Calculated properties

Task: estimate the B3PW91 result for Zr2Pt2GePb [R3m, rhombohedral].
Answer: theoretical band-gap energy 1.69 eV

Q: What does HSE06+D3(BJ) give for AsSe2S3F [P1, triclinic] (remark: doubtful: it relaxed to a cell whose proportions differ from the given one's by over 8%)?
A: The theoretical band-gap energy is 1.47 eV.

Q: What does DFT (r2SCAN) give for BeGaAlSe4 [I-4, tetragonal]?
A: The theoretical band-gap energy is 2.34 eV.

Task: estimate the DFT (r2SCAN) result for cobalt disilicide (CoSi2) [I4/mcm, tetragonal] (at the lattice parameters of CoGe2).
Answer: theoretical band-gap energy 0.00 eV

Task: estimate the hybrid DFT (HSE06) result for Ga4In2PSb5 [P3m1] (-1.2% biaxial strain in the (11-20) plane).
Answer: theoretical band-gap energy 0.23 eV

Q: What does rVV10 give for HfCl2IBr [Pc, monoclinic]?
A: The theoretical band-gap energy is 2.51 eV.

Q: What does GW (G0W0@r2SCAN) give for Ti2Si3C5 [P3m1, trigonal]?
A: The theoretical band-gap energy is 1.34 eV.

Q: What does hybrid DFT (HSE06) give for Hf2Ru6B [Fm-3m]?
A: The theoretical band-gap energy is 0.00 eV.

Q: What does HSE06+D3(BJ) give for H2InI5 [P1]?
A: The theoretical band-gap energy is 3.29 eV.

Q: What does N12-SX give for Ga5P2As3 [I-4m2, tetragonal]?
A: The theoretical band-gap energy is 2.04 eV.
In experiments on GaAs0.6P0.4 (alloy, F-43m), the band gap is 1.91 eV (300 K).

Task: estimate the DFT (PBEsol) result for Y2TeSe [R3m, rhombohedral].
Answer: theoretical band-gap energy 0.00 eV

Task: estimate the hybrid DFT (HSE06) result for ZnHfO3 [R-3, rhombohedral].
Answer: theoretical band-gap energy 5.75 eV

Q: What does DD-r2SCANH give for BTe [R-3m, rhombohedral]?
A: The theoretical band-gap energy is 2.13 eV.

Q: What does hybrid DFT (HSE06) give for Ti4AlGeN2 [P-6m2]?
A: The theoretical band-gap energy is 0.00 eV.

Task: estimate the r2SCAN+rVV10 result for LuSnSbTe4 [R3m].
Answer: theoretical band-gap energy 0.51 eV

Q: What does PBE0 give for Hf3S4Se2 [Cm]?
A: The theoretical band-gap energy is 2.22 eV.

Task: estimate the HLE17 result for perovskite potassium trifluorozincate [Pm-3m, cubic] ((001)-plane biaxial strain: +3%).
Answer: theoretical band-gap energy 6.05 eV

Q: What does DFT (r2SCAN) give for Mg2SeTe [I-42d, tetragonal] (P = 1.5 GPa)?
A: The theoretical band-gap energy is 3.16 eV.

Task: estimate the DFT (r2SCAN) result for Pd6CuNiZn4 [I4/mmm, tetragonal].
Answer: theoretical band-gap energy 0.00 eV

Task: estimate the HISS+SOC result for Sb3GaP4 [P3m1, trigonal] (at the lattice parameters of In3GaP4).
Answer: theoretical band-gap energy 0.00 eV

Q: What does DD-r2SCANH give for Cu2Ga2SeTe3 [C2, monoclinic]?
A: The theoretical band-gap energy is 1.16 eV.

Q: What does DFT (r2SCAN) give for Nb2TaMo3 [P4mm, tetragonal]?
A: The theoretical band-gap energy is 0.00 eV.

Q: What does DD-r2SCANH give for RaMgBiH [P3m1, trigonal]?
A: The theoretical band-gap energy is 2.36 eV.

Q: What does HSE12+SOC give for WTiSiGe3 [C2]?
A: The theoretical band-gap energy is 0.00 eV.